{"compound": "Co3CuO", "space_group": "Pm-3m", "method": "BEEF-vdW", "average volume per atom [Å^3/atom]": 11}
{"compound": "Ta2WB6", "space_group": "R-3m", "system": "+1% uniaxial strain along [11-20]", "method": "MS-PBEl", "average volume per atom [Å^3/atom]": 9}
{"compound": "C3H5N3O8", "space_group": "Cmc21", "method": "rVV10", "average volume per atom [Å^3/atom]": 10, "experiment": "volume 10.48 Å³/atom (293 K, diffraction)"}
{"compound": "Ca2HfTiO6", "space_group": "I4/m", "system": "+1.6% uniaxial strain along [100]", "method": "vdW-DF2", "average volume per atom [Å^3/atom]": 13}
{"compound": "Ge5SSe3Te", "space_group": "I4mm", "method": "MACE-MPA-0 (machine-learned potential)", "average volume per atom [Å^3/atom]": 24}
{"compound": "Al2Se3", "space_group": "Pna21", "method": "DFT (r2SCAN)", "average volume per atom [Å^3/atom]": 22, "experiment": "Al2Se3 (Cc): volume 24.63 Å³/atom (diffraction)"}
{"compound": "MgAg2SiTe4", "space_group": "I-42m", "method": "DFT-PBEsol", "average volume per atom [Å^3/atom]": 30}
{"compound": "C9H5N", "space_group": "P-1", "system": "at 3 GPa", "method": "PET-OMAD-S+D3(BJ) (machine-learned potential)", "average volume per atom [Å^3/atom]": 9, "experiment": "C9H5N (P-1) at ambient pressure: volume 11.28 Å³/atom (120 K, diffraction)"}